Formula	Space group	System	experiment	Theory	Remark	Result
Cs₂YAsSe	P6̄m2, #187	+0.8% uniaxial strain along [11-20]	-	PET-OMat-S (machine-learned potential)	doubtful: it relaxed to a cell whose proportions differ from the given one's by over 8%; without LO-TO splitting	maximum zone-center phonon frequency (no LO-TO splitting) 222 cm⁻¹
HfSiC₂	R3m, #160	+1.5% biaxial strain in the (0001) plane	-	GGA-PBEsol	-	volume 13.2 Å^3/atom
wurtzite ZnTe	P63mc	-	volume 27.59 Å³/atom (diffraction)	Stillinger-Weber (force field)	-	volume 28.4 Å^3/atom
MnFe3	R-3m	+0.5% biaxial strain in the (11-20) plane	-	GGA-PBEsol	-	magnetization M 1.78 μB per atom
TaSiC2	P3m1	-	-	GGA-PBEsol	-	volume 12.2 Å^3/atom
SrLaNi₂S₆	Fm3̄m, #225	-	-	r²SCAN	-	density of states within about 0.2 eV of the Fermi energy 0.594 states/eV per atom
HfZrS₄	R3̄m, #166	-	-	GGA-PBEsol	-	volume 18.3 Å^3/atom
γ-TaNO	-	-0.8% uniaxial strain along [100]	-	GGA-PBEsol	-	energy difference ΔE with respect to the unstrained lattice 0.737 meV atom⁻¹; applied uniaxial stress (σ > 0 for tension) -2.043 GPa
InGaSeTe	Fmmm, #69	-	-	GGA-PBE	-	formation energy from the elements -0.39 eV per atom
CoPd2Ni3	Amm2	-	-	r²SCAN	-	magnetization M 0.83 μB per atom
GeAs2S2Te2	Imm2	on the lattice of GeSb2S2Te2	-	GGA-PBE	-	average nearest-neighbor distance 2.443 Å; average distance from the As site to its 6 nearest neighbors 2.944 Å
cubic CdF₂	-	+1% biaxial strain in the (111) plane	unstrained CdF2 (Fm-3m): smallest direct gap 8.7 eV	PBE0@PBE	-	computed minimum direct band gap 6.237 eV
GeBi₂Te₄	I4̄m2, #119	-	GeBi2Te4 (R-3m): formation enthalpy -114 kJ/mol, or -0.169 eV/atom	DFT-LDA	doubtful: it includes the strain energy of another functional's geometry	formation energy from the elements 0.00 eV per atom
InAlN2	P-4m2	-	-	DFT-LDA	-	electron band mass 0.16 m₀
IrCS₄	P2₁/c, #14	+1.5% uniaxial strain along [100], other dimensions held	-	PET-MAD-S 1.6 (machine-learned potential)	-	energy difference ΔE with respect to the unstrained lattice 1.716 meV atom⁻¹; applied uniaxial stress (σ > 0 for tension) 1.994 GPa
Cr3Fe2Si3	Ibam	-	-	GGA-PBE	-	lattice parameter a 8.982 Å; unit cell dimension b 8.998 Å; unit-cell edge length c 4.558 Å